Calculated properties

HSEsol run on trigonal CdZn5STe5 (space group P3m1) finished: theoretical Eg = 1.00 eV
PET-MAD-S 1.6 (machine-learned potential) run on trigonal Sn2GeC (space group P3m1) finished: lowest Γ-point phonon frequency excluding acoustic modes (imaginary reported as negative) = 36.96 1/cm
MACE-MPA-0 (machine-learned potential) run on LaScO3 (space group P3m1), at 16 GPa finished: volume per atom = 12.7 Å3/atom [experiment: LaScO3 (Pnma) at ambient pressure: volume = 13.31 Å³/atom (diffraction)]
hybrid DFT (HSE06) run on trigonal ScCu2GaO4 (space group P-3m1), +0.8% uniaxial strain along [0001] finished: theoretical lowest direct bandgap = 3.635 eV
PET-OMAD-S (machine-learned potential) run on tetragonal PtZnAl4 (space group I422), +1.6% uniaxial strain along [001] finished: E_strained − E_unstrained = 1.554 meV atom⁻¹, uniaxial normal stress (compression negative) = 1.846 GPa
HSE06@PBE run on In2Ga2SSe3, 2D sheet, -1.5% biaxial strain in its plane (remark: doubtful) finished: conduction band minimum below the vacuum level = 3.69 eV
DFT-PBEsol run on rhombohedral LaKO2 (space group R-3m), at 10 GPa finished: lattice parameter a = 3.593 Å, cell length c = 20.77 Å, density = 4.505 g/cm³, average nearest-neighbor distance = 2.333 Å, average K-site bond length (2 nearest neighbors) = 2.321 Å [experiment: LaKO2 (α-NaFeO2 type, R-3m) at ambient pressure: a = 3.7, c = 18.71 Å (X-ray powder diffraction), density = 4.68 g/cm³ (powder, directly measured, not X-ray density)]
SevenNet-0 (machine-learned potential) run on Cu2PdH2 (space group I4/mmm) finished: ΔHf = -0.03 eV per atom
rSCAN run on zhangpeishanite (BaFCl), at 2 GPa finished: effective mass of electrons = 0.53 m_0
vdW-DF-cx run on rhombohedral InAlP2 (space group R3m), +2% biaxial strain in the (0001) plane, other dimensions held finished: effective mass of electrons = 0.11 m_0
DFT-PBEsol run on cubic PbCaZrHfO6 (space group F-43m) finished: volume per atom = 13.8 Å3/atom
DFT-PBEsol run on anti-CdCl2-type Cs2O (space group R-3m), +2% biaxial strain in the (0001) plane finished: lattice parameter a = 4.207 Å, density = 4.508 g/cm³, average nearest-neighbor distance = 2.843 Å, shortest bond length from O to its first coordination sphere = 2.843 Å, distance from O to its farthest first-shell neighbor = 2.843 Å [experiment: unstrained Cs2O (R-3m): a = 4.256, c = 18.99 Å (X-ray powder diffraction), density = 4.65 g/cm³]
Stillinger-Weber (force field) run on zinc blende ZnS (space group F-43m), -2% biaxial strain in the (001) plane finished: E_strained − E_unstrained = 5.159 meV atom⁻¹, average in-plane stress (σxx + σyy)/2 (tensile > 0) = -2.321 GPa
MACE-MPA-0 (machine-learned potential) run on monoclinic Mg3Cd5O8 (space group Pm) finished: isotropic shear modulus μ (Hill approximation) = 27.15 GPa, polycrystalline Young's modulus (Hill) = 74.19 GPa, Poisson's ratio from the Hill-averaged bulk and shear moduli = 0.366, longitudinal wave speed cL in a polycrystal = 4.938 km/s, isotropic aggregate VS = 2.268 km/s, Debye temperature from elastic wave velocities = 308.5 K
DFT-PBEsol run on cubic Li2Ca (space group Fd-3m) finished: density of states within about 0.2 eV of the Fermi energy = 0.863 states/eV per atom
DFT-PBE run on monoclinic CdHgZn2S4 (space group Cm), -1% biaxial strain in the (100) plane finished: harmonic mean of the directional hole effective masses = 0.294 m_0
SevenNet-l3i5 (machine-learned potential) run on rhombohedral Ge3Si (space group R3m) finished: volume per atom = 22.8 Å3/atom
DFT-PBEsol run on beta-Fe2PO5 (space group I4_1/amd), -1% biaxial strain in the (001) plane finished: net spin moment = 0.00 μB per atom
DFT-PBEsol run on orthorhombic Ru2NiSi6 (space group Immm) finished: density of states within about 0.2 eV of the Fermi energy = 0.352 states/eV per atom
DFT (r2SCAN) run on TaNbS5 (space group P2/m) finished: average distance from the S site to its first coordination shell = 2.442 Å
LAK run on tetragonal Fe2Co2N (space group P4/mmm), -3.6% biaxial strain in the (001) plane finished: density of states within about 0.2 eV of the Fermi energy = 0.648 states/eV per atom, electron spin polarization in an energy window around EF = -76.80 %, largest on-site spin moment = 2.808 μB
PBE+U run on orthorhombic KCoAlF6 (space group Imma) finished: net spin moment = 0.00 μB per atom
PBE+D3(BJ) run on In3GaSe2S2 (space group P3m1), +3% biaxial strain in the (0001) plane finished: volume per atom = 27.7 Å3/atom
DFT-PBE run on hexagonal W3MoS8 (space group P-6m2) finished: harmonic mean of the directional hole effective masses = 0.661 m_0